Calculated properties

Calculations on Pb2SeS (space group P-4m2) with PBEsol (remark: without LO-TO splitting) yield a highest optical phonon frequency at Γ of 197 cm⁻¹.

Calculations on Ni3N2 (space group R-3c) with HSE06 (remark: doubtful: it relaxed to a cell whose proportions differ from the given one's by over 8%; without LO-TO splitting) yield a highest optical phonon frequency at Γ of 606 cm⁻¹.

With Stillinger-Weber (force field), we obtain for Hg3STe2 (space group Imm2) (remark: without LO-TO splitting) a highest optical phonon frequency at Γ of 329 cm⁻¹.

With rVV10, we obtain for Ti2Br5Cl (space group Amm2) (remark: without LO-TO splitting) a highest optical phonon frequency at Γ of 326 cm⁻¹.

Calculations on Co2Cu2NiAl5 (space group P-1) with MACE-MPA-0 (machine-learned potential) (remark: without LO-TO splitting) yield a highest optical phonon frequency at Γ of 348 cm⁻¹.

With r2SCAN, we obtain for CuHg2GaTe4 (space group I-4) (remark: without LO-TO splitting) a highest optical phonon frequency at Γ of 204 cm⁻¹.

Calculations on BaLaKS3 (space group Cmcm) with MACE-MPA-0 (machine-learned potential) (remark: without LO-TO splitting) yield a highest optical phonon frequency at Γ of 257 cm⁻¹.

Calculations on C5H7N11O6 (space group P-1) (at 0.5 GPa) with r2SCAN+D3(BJ) (remark: without LO-TO splitting) yield a highest optical phonon frequency at Γ of 3553 cm⁻¹.

With PET-OMat-S (machine-learned potential), we obtain for La9Ru2Sn3 (space group P-3m1) (remark: without LO-TO splitting) a highest optical phonon frequency at Γ of 182 cm⁻¹.

With PBEsol, we obtain for Hf2TiSiO8 (space group Cmm2) (-3% biaxial strain in the (001) plane) (remark: without LO-TO splitting) a highest optical phonon frequency at Γ of 899 cm⁻¹.

Calculations on Hf2PtS6 (space group P-3m1) with PET-OMat-S+D3(BJ) (machine-learned potential) (remark: without LO-TO splitting) yield a highest optical phonon frequency at Γ of 340 cm⁻¹.

Calculations on TiMnCoGa (space group F-43m) with PBEsol (remark: without LO-TO splitting) yield a highest optical phonon frequency at Γ of 273 cm⁻¹.

Calculations on NiAg3Al3 (space group R3m) with PET-OMat-S (machine-learned potential) (remark: without LO-TO splitting) yield a highest optical phonon frequency at Γ of 313 cm⁻¹.

With PET-OMat-S (machine-learned potential), we obtain for VPbGe (space group P3112) (remark: without LO-TO splitting) a highest optical phonon frequency at Γ of 220 cm⁻¹.

With PBEsol, we obtain for Fr3RbCu4 (space group Pmmm) (remark: without LO-TO splitting) a highest optical phonon frequency at Γ of 79 cm⁻¹.

Calculations on In3AlP2Bi2 (space group P1) with SevenNet-0 (machine-learned potential) (remark: without LO-TO splitting) yield a highest optical phonon frequency at Γ of 387 cm⁻¹.

With PET-OMAD-S (machine-learned potential), we obtain for Cu4Sn2SeSTe4 (space group Cm) (remark: without LO-TO splitting) a highest optical phonon frequency at Γ of 285 cm⁻¹.

Calculations on ScWN3 (space group C2/m) with MACE-MPA-0 (machine-learned potential) (remark: doubtful: it relaxed to a cell whose proportions differ from the given one's by over 8%; without LO-TO splitting) yield a highest optical phonon frequency at Γ of 864 cm⁻¹.

Calculations on Mo4NiGaC2 (space group P-6m2) with SevenNet-0 (machine-learned potential) (remark: without LO-TO splitting) yield a highest optical phonon frequency at Γ of 570 cm⁻¹.

With PET-OMat-S (machine-learned potential), we obtain for Sc6Ru3Rh2 (space group Immm) (remark: without LO-TO splitting) a highest optical phonon frequency at Γ of 270 cm⁻¹.

With PET-OMat-S (machine-learned potential), we obtain for MgY2Ni4Si3 (space group P-4m2) (remark: without LO-TO splitting) a highest optical phonon frequency at Γ of 363 cm⁻¹.

Calculations on W7Ni (space group I4/mmm) with EAM (force field) (remark: without LO-TO splitting) yield a highest optical phonon frequency at Γ of 226 cm⁻¹.

Calculations on LaCeNi2Bi2 (space group P-4m2) with PET-OMat-S (machine-learned potential) (remark: without LO-TO splitting) yield a highest optical phonon frequency at Γ of 146 cm⁻¹.

With PET-OMat-S (machine-learned potential), we obtain for MgZn2Hg2Te5 (space group Imm2) (remark: without LO-TO splitting) a highest optical phonon frequency at Γ of 267 cm⁻¹.

Calculations on CoNi2In (space group P4/mmm) with PET-OMat-S (machine-learned potential) (remark: without LO-TO splitting) yield a highest optical phonon frequency at Γ of 234 cm⁻¹.

Calculations on Y2Pd5Si2 (space group P4/mmm) with SevenNet-l3i5 (machine-learned potential) (remark: without LO-TO splitting) yield a highest optical phonon frequency at Γ of 405 cm⁻¹.

Calculations on Ti2Ir2In (space group P4/mbm) with MACE-MPA-0 (machine-learned potential) (remark: without LO-TO splitting) yield a highest optical phonon frequency at Γ of 283 cm⁻¹.

With MACE-MPA-0 (machine-learned potential), we obtain for Ba2Cd4Si3GeO14 (space group Pm) (remark: without LO-TO splitting) a highest optical phonon frequency at Γ of 927 cm⁻¹.

Calculations on C6H22Br4N2Sn (space group P-1) with rVV10 (remark: without LO-TO splitting) yield a highest optical phonon frequency at Γ of 3091 cm⁻¹.

Calculations on AuCu8 (space group I4/mmm) with PBEsol (remark: without LO-TO splitting) yield a highest optical phonon frequency at Γ of 239 cm⁻¹.

Calculations on TiPt2Al5 (space group P2/m) with EAM (force field) (remark: without LO-TO splitting) yield a highest optical phonon frequency at Γ of 333 cm⁻¹.

Calculations on Mg2GeO4 (space group C2/m) with MACE-MPA-0+D3(BJ) (machine-learned potential) (remark: without LO-TO splitting) yield a highest optical phonon frequency at Γ of 706 cm⁻¹. In experiments on Mg2GeO4 (Fd-3m), the highest zone-centre phonon is 777 cm⁻¹ (powder, Raman).